Simulation summary

Task: estimate the SevenNet-0 (machine-learned potential) result for ordered Ge0.875Sn0.125 (Cm) (remark: without LO-TO splitting).
Answer: highest Γ-point phonon frequency 204 1/cm
When Ge0.875Sn0.125 (alloy, diamond cubic, biaxially strained, Fd-3m) is measured, the highest zone-centre phonon is 295 cm⁻¹ (film, 125 K, Raman spectroscopy).

Q: What does LDA give for chalcopyrite AIS (I-42d)?
A: The calculated bandgap energy is 0.3 eV.
Measurements on it find a band gap of 1.87 eV (tetragonal chalcopyrite).

Task: estimate the LDA result for K2Li2SeTe (P4mm).
Answer: m_e* 0.26 m0

Q: What does r²SCANh+SOC give for Cl2ILi (P63/mmc)?
A: The calculated direct band gap is 1.435 eV.